Within EAM (force field), MgFePt2 in P4/mmm, tetragonal (-0.5% (001) biaxial strain) (remark: doubtful: it relaxed to a cell whose proportions differ from the given one's by over 8%; without LO-TO splitting) is found to have a highest phonon wavenumber at q = 0 (without LO–TO splitting) of 264 cm⁻¹.
Within HISS, Zr3MnO in Pm-3m, cubic is found to have an atomic volume of 17.7 Å³ per atom.
Ga2AlN3 in Imm2 (+2% biaxial strain in the (001) plane, other dimensions held) was studied in r2SCAN, where its calculated energy band gap equals 2.68 eV. As measured, Ga2AlN3 (alloy, P63mc) has a band gap of 4.09 eV (film, photoluminescence peak).
Sc2Hf2O5Se2 in I4/mmm, tetragonal was studied in vdW-DF-C09, where its CBM effective mass equals 0.58 m₀.
MgTi2W in P4/mmm was studied in LAK, where its formation energy per atom equals 0.07 eV atom⁻¹.
Within PBEsol, KRbNa2Se2 in P4mm is found to have an elastic stiffness c33 of 34.02 GPa, an elastic stiffness c44 of 10.20 GPa, a Poisson's ratio (Voigt–Reuss–Hill average) of 0.275, a longitudinal wave speed c_L in a polycrystal of 3.443 km/s, a transverse acoustic velocity v_T in polycrystalline form of 1.918 km/s and a Debye temperature from elastic constants of 205.8 K.
Within HISS, ZrAlB4 in Pmmm, orthorhombic ((1,1) superlattice) is found to have an atomic volume of 9.2 Å³ per atom.
GdSiO in C2/m, monoclinic was studied in HSE06, where its calculated energy band gap equals 1.10 eV.
Within PBEsol, rock-salt TiN in Fm-3m (+1% biaxial strain in the (111) plane) is found to have a lowest optical-branch frequency at the BZ center (negative for an imaginary mode) of 517.9 cm⁻¹.
Within SG4, LuFClI in R3m, rhombohedral (remark: doubtful) is found to have a directional harmonic mean hole mass ⟨1/m_h*⟩⁻¹ of 0.598 m₀.
Within PBEsol, MgGa2 in P6/mmm, hexagonal (remark: without LO-TO splitting) is found to have a highest phonon wavenumber at q = 0 (without LO–TO splitting) of 181 cm⁻¹.
fcc Cu (shear strain of +5.4% between the [001] and [110] directions) was studied in AM05, where its mean density of states in a window of roughly ±0.2 eV centred on E_F equals 0.295 states/eV per atom, its average Fermi velocity equals 10.99 10⁵ m/s, its direction-averaged Drude plasma frequency equals 9.155 eV, its direction-averaged resistivity scaling figure of merit (ρ_0λ) equals 6.499 10⁻¹⁶ Ω m² and its shear stress equals 5.154 GPa. Measurements on unstrained Cu (Fm-3m) find a plasma energy of 9.3 eV (bulk, Drude parameter).